Simulation summary

Within DFT (PBEsol), KNaTaNbO6 in F-43m is found to have an average electron effective mass of 0.39 m₀.
Within DFT (PBEsol), Al2GaP3(100) in Imm2, #44 (3.9 Å thin film) is found to have a surface energy per unit area of 0.78 J m-2.
Within rev-vdW-DF2, a two-dimensional structure of ordered W0.5Mo0.5S2 in Pmma, #51 (1-layer-thick film) is found to have a valence band maximum below the vacuum level of 5.86 eV.
Within DFT (PBEsol), PdCo(001) in C2/m, #12 (8.7 Å thin film) is found to have a surface energy per unit area of 2.15 J m-2.
Within DFT (PBE), ZrCd2 in Fd-3m (remark: doubtful) is found to have an average DOS within approximately ±0.4 eV of the Fermi level of 1.052 states/eV per atom.
Al2GaAs3(11-20) in P3m1, #156 (4.0 Å thin film) was studied in PBE0@PBE, where its calculated minimum direct band gap equals 3.368 eV.
Within BLYP, Mn2LaSi2(101) in I4/mmm, #139 (3.7 Å thin film) is found to have a total magnetic moment per atom of 1.16 μB/atom.
A neutral W antisite on the Mo site in ordered W0.5Mo0.5GeSi in C2/m, #12 (36-atom supercell) was studied in DFT (PBEsol), where its average outward displacement of the defect's nearest neighbors equals 0.003 Å and its largest displacement of a host atom equals 0.004 Å.
Within DFT (r2SCAN), the neutral N vacancy (site 3 of 4) in ordered Ge1.5Si1.5N4 in C2, #5 (28-atom supercell) is found to have a calculated widest band gap in the vicinity of the Fermi level of 1.179 eV and a calculated electronic gap between occupied and empty levels of 0.786 eV.
Within DFT (LDA), ordered BaI1.75Cl0.25 in Pm, #6 is found to have a Hill shear modulus of 10.34 GPa, an E_VRH of 27.71 GPa, a frequency of the highest optical mode at Γ in the computed cell of 145.6 cm^-1, an excess enthalpy over a mechanical mixture of Pnma BaCl2 and Pnma BaI2 of -0.203 meV atom⁻¹, a ν_VRH of 0.340 and an aggregate compressional wave velocity V_P of 2.781 km/s.
Within DFT (PBE), the neutral S vacancy (site 2 of 5) in TaHf2S5Se in P3m1, #156 (36-site supercell, all Δμ = 0 relative to the elemental phases) (remark: doubtful: it includes the strain energy of another functional's geometry) is found to have a formation energy of 3.82 eV.
Within EAM (force field), CuAl in R-3m, #166 is found to have an average volume per atom of 13.0 Å^3/atom. Measurements on CuAl (C2/m) find a volume of 14.03 Å³/atom (diffraction).
ordered Mg0.5Zn0.5Se in P3m1, #156 was studied in DFT (PBE), where its average volume per atom equals 25.3 Å^3/atom.
Within DFT (PBEsol), the (100) surface of TiSiO4 (titanium orthosilicate) in Cmmm, #65 (6.2 Å thin film) is found to have a valence band maximum below the vacuum level of 7.83 eV.
Within PBE0, P substituting for Te in ordered In0.25Ga0.75Te0.25Se0.75 in P3m1, #156 (at a (0001) biaxial strain of -0.75% (ordered structure's axes), site fraction 1/4) is found to have a calculated widest band gap in the vicinity of the Fermi level of 0.968 eV and a calculated electronic gap between occupied and empty levels of 0.000 eV.
A two-dimensional structure of GaSe (gallium(II) selenide) was studied in DFT (LDA), where its conduction band minimum below the vacuum level equals 4.04 eV.
Within DFT (PBEsol), a neutral Ge interstitial in ordered MoSi0.5Ge1.5 in Pmc21, #26 (24-site supercell, all Δμ = 0 relative to the elemental phases) is found to have a formation energy of 5.55 eV.
GaIn2AsSb2(11-20) in P3m1, #156 (9.0 Å thin film) was studied in DFT (PBEsol), where its calculated energy band gap equals 0.73 eV.
Within DFT (PBE), a (110) thin film of Rh (metallic rhodium) (with a thickness of about 13 Å) is found to have an average DOS within approximately ±0.2 eV of the Fermi level of 1.487 states/eV per atom.
A sheet of Y2C2IBr was studied in DFT (PBE) (remark: doubtful), where its work function Φ equals 4.57 eV.
MgCd3O4 in Amm2 was studied in DFT (PBEsol) (remark: doubtful: the gap is so narrow that the bands may be inverted), where its harmonic mean of the directional hole effective masses equals 0.239 m₀.
Within RPBE, antifluorite diiridium phosphide(111) (9.7 Å thin film) (remark: doubtful: it includes the strain energy of another functional's geometry) is found to have a surface energy per unit area of 1.91 J m-2.
Within DFT (LDA), a neutral S interstitial in ordered Zr0.5Ti0.5S2 in P21/m, #11 (24-site supercell, all Δμ = 0 relative to the elemental phases) (remark: doubtful: it includes the strain energy of another functional's geometry) is found to have a formation energy of 1.07 eV.
Within DFT (PBE), α-PbO2-type germanium oxide (remark: doubtful: it includes the strain energy of another functional's geometry) is found to have an enthalpy of formation of -1.55 eV/atom. In the lab, GeO2 (quartz form, P3121) shows a formation enthalpy of -1.8658 eV/atom (298 K).